2H-SnS$_{2}$ in P$\bar{3}$m1, (0001)-plane biaxial strain: +0.5%; PBEsol on HSE06 bands+SOC; directionally averaged electron mobility at 300 K: 74.00 cm² V⁻¹ s⁻¹; average in-plane electron mobility at 300 K (strain plane): 77.81 cm² V⁻¹ s⁻¹; electron mobility perpendicular to the strained plane at 300 K: 66.37 cm² V⁻¹ s⁻¹; hole mobility at 300 K averaged over x, y and z: 18.07 cm² V⁻¹ s⁻¹; mean mobility of holes parallel to the strained plane at 300 K: 5.891 cm² V⁻¹ s⁻¹; μ$_{p}$ normal to the strained plane at 300 K: 42.42 cm² V⁻¹ s⁻¹; vs observed: unstrained SnS2 (P-3m1): electron mobility 51.5 cm²/(V s) (295 K, Hall mobility, highest value in a review's table)
wurtzite ZnO in P63mc; PBEsol on HSE06 bands+SOC; directionally averaged electron mobility at 300 K: 316.2 cm² V⁻¹ s⁻¹; electron mobility in the ab plane at 300 K: 340.7 cm² V⁻¹ s⁻¹; μ$_{e}$,∥c (300 K): 267.1 cm² V⁻¹ s⁻¹; average in-plane electron mobility at 300 K (strain plane): 340.7 cm² V⁻¹ s⁻¹; electron mobility perpendicular to the strained plane at 300 K: 267.1 cm² V⁻¹ s⁻¹; vs observed: electron mobility 200 cm²/(V s) (wurtzite, bulk), electron mobility 150 cm²/(V s) (in the basal plane), electron mobility 170 cm²/(V s) (wurtzite, single crystal, along c, 300 K, Hall mobility)
wurtzite ZnS in P6$_{3}$mc, +0.8% axial strain in the [0001] direction; PBEsol on HSE06 bands+SOC; directionally averaged electron mobility at 300 K: 456.1 cm² V⁻¹ s⁻¹; electron mobility μ$_{e}$ in the loading direction at T = 300 K: 482.0 cm² V⁻¹ s⁻¹; μ$_{n}$ (⊥ stress, avg., 300 K): 443.2 cm² V⁻¹ s⁻¹; hole mobility at 300 K averaged over x, y and z: 41.27 cm² V⁻¹ s⁻¹; hole mobility along the stress direction at 300 K: 30.03 cm² V⁻¹ s⁻¹; average μ$_{h}$ normal to the stress axis at 300 K: 46.88 cm² V⁻¹ s⁻¹; vs observed: unstrained ZnS (phase not stated): electron mobility 0.014 m²/(V s) (300 K, highest observed), hole mobility 10 cm²/(V s) (single crystal, 300 K)